First-principles data

r²SCAN predicts that a (100) slab of tetragonal YScTe (space group P4/nmm) (10.5 Å thick) has a mean distance to the nearest neighbour of 3.063 Å, a distance between the film's outermost nuclei of 8.796 Å and a shortest distance between two atoms of 3.017 Å.
r²SCAN gives a (001) slab of orthorhombic HfTi2Sb (space group Cmcm) (3.9 Å thick) a theoretical band gap of 0.0 eV.
r2SCAN+SOC gives Ga on the In site (Ga_In) (next to 4 Au and 2 Ni) in triclinic NiAu5In4 (space group P-1) (1/12 substitution) a density of states within about 0.4 eV of the Fermi level of 0.378 states/eV per atom.
HSE06+D3 gives a two-dimensional (2D) nanosheet of triclinic C3NH5Br (space group P-1) (1L nanosheet) a height between the outermost atoms of 4.099 Å, a lattice constant a of 5.322 Å and a lattice constant b of 8.852 Å.
r²SCAN predicts that O on the N site (O_N) (3-fold site) in rhombohedral Zr3N4 (space group R-3m) (1/28 substitution) has a substitution energy of -1.9 eV.
r2SCAN+rVV10 gives LaYSiO5 (space group Pc) a formation energy of -3.7 eV per atom.
PBEsol predicts that the (010) surface of GaTaO4 (space group Pna21) (9.3 Å film) has an electron affinity of 4.8 eV.
HSE06 gives a (11-20)-oriented film of W2C (approx. thickness 10 Å, V instead of the outermost W) a magnetic moment of 0.2 μB per atom.
HSE06 gives wolframite-type NiMoO4 (remark: not the ground state) a theoretical widest gap near the Fermi level of 2.840 eV, a theoretical gap between filled and empty levels of 2.840 eV and a largest spin moment on one atom of 1.715 μB. Experimentally, it has a band gap of 1.7 eV (polycrystal, 295 K, optical reflectance edge). Experimentally, NiMoO4 (C2/m) has an ordered moment of 1.62 μB (for Ni, 1.5 K, neutron powder diffraction).
LDA predicts that MoSi2-type Au2Al (space group I4/mmm) has a density of states within about 0.2 eV of the Fermi level of 0.238 states/eV per atom and a mean Fermi velocity of 11.57 10⁵ m/s.
HSE06 predicts that a (110) slab of tetragonal ZrRh5In4 (space group P4/mmm) (4.6 Å thick) (remark: doubtful: it includes the strain energy of another functional's geometry) has a surface energy of 1.4 J/m².
LDA gives orthorhombic SrMgAu (space group Pnma) a density of states within about 0.4 eV of the Fermi level of 0.537 states/eV per atom.